Calculated properties

When a (11-20)-oriented surface of PbSb2O6 (#162) (thickness t = 8.1 Å) is calculated with r²SCAN, the calculated band gap is 2.65 eV. Measurements on PbSb2O6 (P-31m) find an optical gap of 3.54 eV (taking the edge as indirect, at an unstated temperature, by diffuse reflectance, on a powder).
When a sheet of hexagonal GaTe (P63/mmc) (2 layers) is calculated with LDA, the calculated band gap is 0.82 eV. In experiments on GaTe (P63/mmc), the smallest direct gap is 1.45 eV (film, optical transmission).
We ran HSE06@PBE on NaGaS2 (#122) and found that its calculated band gap is 3.62 eV.
We ran HSE on a (100)-oriented surface of ZrTiO4 (#51) (thickness t = 9.7 Å) and found that its calculated band gap is 3.79 eV. Experiment gives bulk ZrTiO4 (alloy, Pbcn) a band gap of 3.65 eV (diffuse reflectance at room temperature).
When Ag2InN2I (#119) is calculated with GGA-PBEsol, the calculated band gap is 0.00 eV.
When Si3Ge (#115) is calculated with WC, the calculated band gap is 0.25 eV.
We ran GGA-PBEsol on a (010)-oriented surface of HfSnO4 (#11) (thickness t = 5.2 Å) and found that its calculated band gap is 1.55 eV.
When a nanosheet of ZnSnBr6 (#146) (thickness of 2 layers) is calculated with HSE06@PBE, the calculated band gap is 3.00 eV.
We ran HSE06@PBE on a (100) film of InGa2P2As (about 8 Å thick (on the ordered crystal's own axes), with N for the outermost As) and found that its calculated band gap is 1.62 eV.
When a (11-20)-oriented surface of ThPd2H2 (#191) (thickness t = 9.2 Å) is calculated with GGA-PBEsol, the calculated band gap is 0.00 eV.
We ran GGA-PBEsol on a nanosheet of In3GaSeS3 and found that its calculated band gap is 1.87 eV.
When calcite CaCO3 is calculated with r²SCAN, the calculated band gap is 5.76 eV.